DFT results

| compound | symmetry | measured | method | result |
|---|---|---|---|---|
| CaCu5-type LaNi5 | P6/mmm | - | DFT (LDA) | net magnetic moment μ 0.05 μB per atom |
| A15 Nb3Au | - | volume = 17.56 Å³/atom (diffraction) | BEEF-vdW | volume per atom 18.1 Å³/atom |